| crystal | space group | experiment | functional | remark | result |
|---|---|---|---|---|---|
| sodium lead chromium chloride NaPbCrCl6 | P-31c, no. 163 | - | HSE06 | - | sizes of the largest moments within atomic spheres (Cr) 2.76 μB |
| radium lutetium iron oxide RaLuFe4O7 | P1, no. 1 | - | HSE06 | - | sizes of the largest moments within atomic spheres (Fe) 3.77 μB; sizes of the largest moments within atomic spheres (O) 0.21 μB |
| barium indium molybdenum fluoride BaInMoF6 | P-3, no. 147 | - | HSE06 | - | sizes of the largest moments within atomic spheres (Mo) 1.74 μB |
| cesium chromium fluoride Cs2CrF6 | Fm-3m, no. 225 | - | HSE06 | - | sizes of the largest moments within atomic spheres (Cr) 1.64 μB |
| barium neodymium tungsten oxide Ba2NdWO6 | C2/m, no. 12 | - | HSE06 | 4f moments left out | sizes of the largest moments within atomic spheres (W) 0.40 μB |
| SrFeO2Cl | C2/m, no. 12 | - | HSE06 | - | sizes of the largest moments within atomic spheres (Fe) 3.86 μB; sizes of the largest moments within atomic spheres (O) 0.12 μB |
| Ag5CuF6 | P-1 | - | HSE06 | - | sizes of the largest moments within atomic spheres (Cu) 0.82 μB |
| barium nickel oxide Ba3Ni2O6 | I4/mmm, no. 139 | - | HSE06 | - | sizes of the largest moments within atomic spheres (Ni) 1.22 μB; sizes of the largest moments within atomic spheres (O) 0.17 μB |
| cesium palladium oxide Cs3PdO2 | Pnnm, no. 58 | - | HSE06 | - | sizes of the largest moments within atomic spheres (Pd) 0.50 μB; sizes of the largest moments within atomic spheres (O) 0.21 μB |
| chromium orthovanadate (CrVO4) | Imma, no. 74 | CrVO4 (Cmcm): ordered moment = 2.1 μB (powder, for Cr, 4.2 K, low-resolution neutron diffraction) | HSE06 | - | sizes of the largest moments within atomic spheres (Cr) 2.41 μB |
| AmMo(PO4)2 | C2/m, no. 12 | - | HSE06 | - | sizes of the largest moments within atomic spheres (Am) 5.52 μB; sizes of the largest moments within atomic spheres (Mo) 1.72 μB |
| Li3MnV(P2O7)2 | P1, no. 1 | - | HSE06 | - | sizes of the largest moments within atomic spheres (Mn) 4.19 μB; sizes of the largest moments within atomic spheres (V) 1.56 μB |